Simulation summary

Compound, Symmetry, Theory, Result, expt.
CsAs3O6, "P-3m1, trigonal", HSE06, calculated least direct gap 3.80 eV, -
Tl2HfBr6, "P21/c, monoclinic", HSE06, calculated least direct gap 3.91 eV, -
NaBO2, "R-3c, rhombohedral", HSE06, calculated least direct gap 6.04 eV, -
Pb2ZrTiO6, I4mm, HSE06, calculated least direct gap 3.80 eV, -
Cu2SiS3, Cmc21, HSEsol, calculated least direct gap 2.68 eV; density 4.03 g/cm³; energy above competing phases -36 meV/atom, density = 3.81 g/cm³ (high-temperature form); Cu2SiS3 (Cc): band gap = 2.56 eV (powder)
MnSbF8, C2, r2SCAN+U+rVV10, calculated least direct gap 2.95 eV, -
BiSnBr2, "P-3m1, trigonal", HSE06, calculated least direct gap 0.37 eV, -
VO, Amm2, r2SCAN+U+rVV10, calculated least direct gap 2.43 eV, -
SiBO3F, "R3, rhombohedral", HSE06, calculated least direct gap 8.30 eV, -
SrCd2I6, P-31m, HSE06, calculated least direct gap 3.33 eV, -
MgBe2(PO4)2, "C2, monoclinic", HSE06, calculated least direct gap 7.64 eV; density 2.75 g/cm³, -
LiOH·4H2O, "P1, triclinic", r2SCAN+D4, calculated least direct gap 5.67 eV, -
LiMn2O3(OH)3, "Cm, monoclinic", r²SCAN, calculated least direct gap 2.77 eV, -
Na2Mg2TeO6, "C2221, orthorhombic", HSE06, calculated least direct gap 5.28 eV, -
Cr3TeBr6Cl, "P3m1, trigonal", r2SCAN+rVV10, calculated least direct gap 1.61 eV, -
SeO2, "Ama2, orthorhombic", HSE06, calculated least direct gap 5.45 eV, -
LiV2O5, "P4/nmm, tetragonal", r2SCAN+U, calculated least direct gap 1.76 eV, -
Al3PS3, "Cc, monoclinic", HSE06, calculated least direct gap 3.01 eV, -
Ba3AlS4I, "Ima2, orthorhombic", HSE06, calculated least direct gap 3.42 eV, -
K2HfCl6, I4/m, HSE06, calculated least direct gap 5.54 eV, -
Rb2HgSe2, Ibam, HSE06, calculated least direct gap 2.23 eV, -
LaMg2H7, "P41212, tetragonal", r²SCAN, calculated least direct gap 3.27 eV, -
Na2FeF4, "Cmmm, orthorhombic", HSE06, calculated least direct gap 3.93 eV, -
Sr2FeInO5, "Ima2, orthorhombic", r2SCANh, calculated least direct gap 3.17 eV; density 5.38 g/cm³, -
ordered Mg0.5Zn0.5S, "Pna21, orthorhombic", HSE06, calculated least direct gap 3.96 eV; density 2.99 g/cm³; energy above competing phases 14 meV/atom, -
KGaGeS4, "Ama2, orthorhombic", HSE06, calculated least direct gap 3.69 eV, -
Tl4Ba3O5, R-3m, HSE06, calculated least direct gap 2.68 eV, -
TlAgW2O8, "P2, monoclinic", HSE06, calculated least direct gap 1.88 eV, -
ordered Sr1.5Ca0.5NCl, "Cm, monoclinic", HSE06, calculated least direct gap 3.07 eV; density 3.78 g/cm³; energy above competing phases 12 meV/atom, -
Na2WO4, "Fd-3m, cubic", HSE06, calculated least direct gap 6.71 eV; density 5.10 g/cm³; energy above competing phases -80 meV/atom, -
BaAuF, "P4/nmm, tetragonal", HSE06, calculated least direct gap 2.01 eV; calculated band gap with spin-orbit coupling 1.57 eV, -
KTaS3, "P63mc, hexagonal", HSE06, calculated least direct gap 0.79 eV, -